DFT results

sodium ferrate (Fd-3m, No. 227) was studied in r2SCAN+U, where its total magnetic moment per atom equals 0.00 Bohr magnetons per atom. Within DFT-HSE06, Au2Cl3Li (C2221, No. 20) is found to have a calculated energy band gap of 3.36 eV. Within DFT-r2SCAN, AlCo4Sc3 (P4/mmm, No. 123) is found to have a maximum local moment m_max of 1.11 μ_B, a magnetic polarization J of 0.00 T, a spin polarization ratio at the Fermi energy (absolute value) of 0.0 % and a magnetic energy difference ΔE = E_other − EFM (lowest-energy other order) of -51 meV per magnetic atom. Within DFT-r2SCAN, Ni2O6U (P312, No. 149) is found to have an average volume per atom of 10.6 Å³ per atom. Within DFT-r2SCAN, Cs3NiO4 (P21/m, No. 11) is found to have a total magnetic moment per atom of 0.00 Bohr magnetons per atom. CoIrSr (Imma, No. 74) was studied in DFT-r2SCAN, where its maximum local moment m_max equals 1.86 μ_B, its magnetic polarization J equals 0.00 T, its spin polarization ratio at the Fermi energy (absolute value) equals 0.0 % and its magnetic energy difference ΔE = E_other − EFM (lowest-energy other order) equals -23 meV per magnetic atom. Within DFT-r2SCAN, diiron arsenide (Pnma, No. 62) is found to have a formation energy per atom of -0.02 eV per atom. Mn3Zn3SiAs2 (Amm2) was studied in DFT-r2SCAN, where its total magnetic moment per atom equals 0.42 Bohr magnetons per atom. Within PBEsol+DMFT at 600 K with U = 7 eV and J = 0.8 eV, O5RuV (C2/c, No. 15) (u: 7.0, j: 0.8, double counting: following, kelvin: 600) is found to have a percentage of magnetic-ion-derived states at the poorer edge of the DMFT gap Eg, reported as 0 if Eg is zero or set by a wide band of 0.0 %. Within HSEsol, AuBeRbS2 (Cmme, No. 67) is found to have a calculated energy band gap of 1.93 eV. neptunium disilicide (I41/amd, No. 141) was studied in DFT-r2SCAN, where its formation energy per atom equals -0.55 eV per atom. BiCo2Te (P-6m2, No. 187) was studied in PBE with spin-orbit coupling in second variation, where its orbital part of the moment on the most strongly magnetic atom with the Perdew-Burke-Ernzerhof functional equals 0.102 μ_B. BeCa2N4W (I-4, No. 82) was studied in r2SCAN+rVV10, where its average volume per atom equals 13.0 Å³ per atom. Within DFT-r2SCAN, BaMn2O5Sm (P4/mmm, No. 123) is found to have a calculated density of 6.70 g/cm^3, a ΔE vs. competing phases of -63 meV/atom and an electronic density of states at the Fermi level N(EF) of 0.09 per eV per atom. SiPNCl6 (P-1) was studied in r2SCAN+D4, where its total magnetic moment per atom equals 0.00 Bohr magnetons per atom. SmTl3 (Pm-3m, No. 221) was studied in DFT-r2SCAN, where its average volume per atom equals 27.0 Å³ per atom. When it is measured, the volume is 26.16 Å³/atom (diffraction). Within DD-r2SCANH with spin-orbit coupling, Br5CdCs3 (I4/mcm, No. 140) is found to have a calculated energy band gap of 5.88 eV. Within DFT-r2SCAN, CdCsP7 (P321, No. 150) is found to have a formation energy per atom of -0.26 eV per atom. zinc cyanamide (Fdd2, No. 43) was studied in r2SCAN+rVV10, where its calculated energy band gap equals 3.90 eV. As measured, ZnCN2 (I-42d) has a band gap of 4.32 eV (indirect gap). Within DFT-r2SCAN, B6CaHfY (P6mm, No. 183) is found to have a formation energy per atom of -0.64 eV per atom. PdIBr (P21/c) was studied in r2SCAN+rVV10, where its total magnetic moment per atom equals 0.00 Bohr magnetons per atom. Within r2SCAN+rVV10, Cl3OTa (P42/mnm, No. 136) is found to have a total magnetic moment per atom of 0.00 Bohr magnetons per atom. Ca6I10Pt (P-1, No. 2) was studied in r2SCAN+rVV10, where its average volume per atom equals 38.2 Å³ per atom. Within DFT-PBE, SrCa2CrO5 (I4/mcm) is found to have a maximum local moment m_max of 1.36 μ_B, a magnetic polarization J of 0.00 T and a magnetic energy difference ΔE = E_other − EFM (lowest-energy other order) of -1 meV per magnetic atom. Within DFT-r2SCAN, CCaGaSc2 (P4/mmm, No. 123) is found to have a formation energy per atom of -0.44 eV per atom. ytterbium orthoaluminate perovskite was studied in DFT-HSE06, where its formation energy per atom equals -3.29 eV per atom. As3S6I (P-1) was studied in r2SCAN+D4, where its average volume per atom equals 29.1 Å³ per atom. Within DFT-r2SCAN, KTlI2 (C2/m) is found to have a formation energy per atom of -1.20 eV per atom. NaSi2O4(OH) (P1) was studied in DFT-r2SCAN, where its total magnetic moment per atom equals 0.00 Bohr magnetons per atom. cesium tetrachloromercurate (C2221, No. 20) was studied in r2SCAN+rVV10, where its total magnetic moment per atom equals 0.00 Bohr magnetons per atom. Within PBE+U, NFO (R3m, No. 160) is found to have an average volume per atom of 11.0 Å³ per atom. Within DFT-r2SCAN, RbAgF3 (I4/mcm) is found to have a total magnetic moment per atom of 0.00 Bohr magnetons per atom.